First-principles data

- Hf3ZrC3N (space group Cm, #8), O_N center (next to 3 Hf and 3 Zr), site fraction 1/6: DFT (r2SCAN) substitution energy -1.77 eV
- HfWTi2O8 (space group C222, #21), neutral V_Ti center, 36 atoms per supercell: DFT (r2SCAN) density of states within about 0.4 eV of the Fermi level 0.197 states/eV per atom, spin polarisation near the Fermi level 43.55 %, net spin moment of the cell 1.83 μB, largest spin moment on one atom 0.420 μB
- Y2Pt (space group Pnma, #62), Ni_Pt center, site fraction 1/8: DFT-LDA density of states within about 0.4 eV of the Fermi level 0.953 states/eV per atom
- BaNbAs (space group P4/nmm, #129), neutral V_Ba center, supercell size: 24 atoms, reference: pure elements: r2SCAN+D3(BJ) defect formation energy 2.46 eV
- uranyl metaborate, neutral V_O center (next to 1 U) in a sheet, 27 atoms per supercell: HISS (remark: doubtful) ionization energy 7.07 eV
- PbCd2Se3 (space group C2/c), (010) surface, 6.2 Å film: hybrid DFT (HSE06) mean distance to the nearest neighbour 2.765 Å, distance between the film's outermost nuclei 4.007 Å, shortest distance between two atoms 2.685 Å
- RbNaCuP (space group P21/m): MACE-MPA-0 (machine-learned potential) bulk modulus 18 GPa
- Nb2B3 (001) surface (space group Cmcm, #63), 6.2 Å thick film: hybrid DFT (HSE06) (remark: doubtful: it includes the strain energy of another functional's geometry) surface energy 3.38 J/m2
- CaPtZn3 (110) surface (space group Cmcm, #63), 20.5 Å thick film: SOGGA (remark: doubtful: it includes the strain energy of another functional's geometry) surface energy 1.12 J/m2
- NaBeSb (space group P4/nmm, #129): hybrid DFT (HSE06) volume 21.3 Å³/atom; vs observed: NaBeSb (P63/mmc): volume = 23.10 Å³/atom (diffraction)
- Pb3SSeTe (space group C2/m, #12): DFT (PBEsol) energy of formation -0.47 eV/atom
- CeCoGe (100) surface (space group P4/nmm, #129), 4.1 Å thick film: DFT (PBEsol) surface energy 1.21 J/m2
- Hf5TiC2N4 (space group P-3m1, #164), neutral V_Hf center (site 1 of 3), 36 atoms per supercell: r2SCAN+SOC density of states within about 0.4 eV of the Fermi level 0.203 states/eV per atom
- Ta2Nb2Mn (110) surface (space group I4/mmm, #139), 8.9 Å thick film: vdW-DF-cx work function 4.16 eV
- Hg3Zn5S8 (space group Pm, #6), neutral V_Hg center (site 3 of 3), 32 atoms per supercell: DSH (remark: doubtful: the moment doesn't fit the electron count, so bands are partly filled on this k-mesh) calculated widest gap near the Fermi level 1.437 eV, calculated gap between filled and empty levels 0.000 eV, net spin moment of the cell 1.25 μB, largest spin moment on one atom 0.272 μB
- Al2B5N7 (space group C2), Pb substituting for Al, 1 in 6: TM net spin moment of the cell 1 μB, largest spin moment on one atom 0.168 μB